First-principles data

r²SCAN+D3(BJ)-ATM gives rhombohedral perovskite AlLaO3 ((0001) biaxial strain, ε∥ = -4.5%, ε⊥ = 0) a lowest optical phonon frequency at Γ (imaginary shown as negative) of 189.4 cm^-1, an average ε∞ of 4.468, a long-wavelength refractive index n∞ averaged over polarisation directions of 2.114 and a ne − no of -0.002. In experiments on unstrained AlLaO3 (R-3c), the refractive index is 2 (single crystal, at 611 nm). In experiments on unstrained AlLaO3 (perovskite, R-3c), the electronic permittivity is 4.51 (single crystal, FTIR reflectivity with factorized TO-LO fit).

HSE predicts that CoPt3Si8 (Pm-3m) has a cell volume per atom of 14.9 Å³/atom.

GGA-PBEsol gives hexagonal GaPdSc (P-6m2) a DOS within ~0.2 eV of EF of 0.577 states/eV per atom, a mean magnitude of the group velocity on the Fermi surface of 4.480 10⁵ m/s, a G_Hill of 42.58 GPa, a VRH-averaged elastic modulus E of 113.5 GPa, a C11 of 219.6 GPa and a C12 of 132.6 GPa.

HISS gives triclinic AsGaIn5P3Sb2 (P1) an effective mass of electrons of 0.07 m0.

SOGGA predicts that monoclinic CrIn2N3Y6 (C2/m) has a theoretical band gap of 0.00 eV.

rVV10 gives monoclinic SSe3SnZr (Cm) a frequency of the highest optical mode at Γ in the computed cell of 285.5 cm^-1.

r²SCAN predicts that trigonal Cd4Hg2S3Se3 (P3m1) has a hole effective mass (harmonic mean over directions) of 0.170 m0.

MACE-MPA-0 (machine-learned potential) predicts that hexagonal AlInY (P63/mmc) has a C44 of 51.69 GPa, a Poisson's ratio (Voigt–Reuss–Hill average) of 0.210, a polycrystalline longitudinal elastic wave velocity vl of 4.458 km s⁻¹, a transverse elastic wave velocity in the polycrystal of 2.702 km s⁻¹ and a Debye temperature (elastic) of 309.9 K.

r²SCAN predicts that tetragonal BaCuGe3 (I4mm) has a lowest optical phonon frequency at Γ (imaginary shown as negative) of 100.4 cm^-1.

GGA-PBEsol gives CuAl2-type NiTa2 (-2% equibiaxial strain in (100)) a DOS within ~0.2 eV of EF of 0.934 states/eV per atom, a strain-induced change in total energy of 14.05 meV/atom and an average in-plane normal stress (+ tensile, − compressive) of -7.689 GPa.

r²SCAN gives orthorhombic Ag2HgS2Se2Si (Fmm2) a lowest optical phonon frequency at Γ (imaginary shown as negative) of 11.63 cm^-1.

r²SCAN gives monoclinic Ca2CoLa4Ni3 (Cm) (+2% equibiaxial strain in (001)) a cell volume per atom of 27.0 Å³/atom.

GGA-PBEsol predicts that cubic CCo3Sc (Pm-3m) (remark: without LO-TO splitting) has an ω_max(Γ) of 614 cm^-1.

r²SCAN+D3(BJ) gives monoclinic Br3HgLi (C2/m) a theoretical minimum direct band gap of 2.301 eV.

HSE gives AgZr4InC2 (P-6m2) a lowest optical phonon frequency at Γ (imaginary shown as negative) of 50.26 cm^-1.

rVV10 gives trigonal Mo2Se2Te4W (P3m1) (-1% equibiaxial strain in (0001)) a theoretical minimum direct band gap of 0.644 eV.

r²SCAN gives cubic C2N4Si (Pn-3m) a cell volume per atom of 20.9 Å³/atom.

optB88-vdW gives rhombohedral Cu3In2Sc2 (R-3m) a DOS within ~0.2 eV of EF of 0.634 states/eV per atom.

GGA-PBEsol gives RbCsSc2Se4 (P-6m2) an enthalpy of formation of -1.61 eV per atom.

MACE-MPA-0 (machine-learned potential) predicts that tetragonal Bi4CdGe2Zn (I-4) (-1.5% equibiaxial strain in (001)) has a lowest optical phonon frequency at Γ (imaginary shown as negative) of 16.72 cm^-1.

HSE gives hexagonal C3MoTaW (P-6) a theoretical band gap of 0.00 eV.

vdW-DF3-opt2 gives tetragonal GeLaPd2Si (I4mm) (using the LaCu2GeSi cell parameters) a DOS within ~0.2 eV of EF of 0.551 states/eV per atom.

HISS gives orthorhombic MnNbTa (Imma) (remark: doubtful: the cell isn't fully relaxed) a cell volume per atom of 17.2 Å³/atom.

r²SCAN gives CsSrTlCl6 (P312) a lowest optical phonon frequency at Γ (imaginary shown as negative) of 16.37 cm^-1, an average ε∞ of 2.531, a long-wavelength refractive index n∞ averaged over polarisation directions of 1.591 and a ne − no of -0.072.

HSE predicts that orthorhombic CSi (Imm2) (8 GPa) has a theoretical band gap of 1.04 eV. As measured, CSi (4H, P63mc) at ambient pressure has a band gap of 3.25 eV (300 K).

rMS-RPBEl gives orthorhombic Al4CS4 (Cmc21) a cell volume per atom of 20.3 Å³/atom.

GGA-PBEsol predicts that tetragonal Bi2CsMg4Sb (P4/mmm) has a C13 of 11.30 GPa, a C33 of 30.83 GPa, a C44 of 11.68 GPa, a Poisson's ratio (Voigt–Reuss–Hill average) of 0.229, a polycrystalline longitudinal elastic wave velocity vl of 2.927 km s⁻¹ and a transverse elastic wave velocity in the polycrystal of 1.734 km s⁻¹.

PET-OMAD-S (machine-learned potential) gives AsGa an enthalpy of formation of -0.31 eV per atom. Measurements on AsGa (F-43m) find a formation enthalpy of -71 kJ/mol (298 K).

HSE predicts that orthorhombic HfSc9Zr2 (Immm) has a DOS within ~0.4 eV of EF of 1.241 states/eV per atom and an energy of mixing ΔE_mix (reference states: Sc3Zr and Sc3Hf, both in space group I4/mmm) of 0.408 meV/atom.

r²SCAN gives monoclinic Ca4SeSn2Te7 (Pm) a cell volume per atom of 32.2 Å³/atom.

PET-OMat-S (machine-learned potential) predicts that monoclinic Al2GaInP3Sb (Cm) has a cell volume per atom of 24.2 Å³/atom.

GGA-PBEsol gives trigonal HfPdTe4 (P-3m1) an enthalpy of formation of -0.55 eV per atom.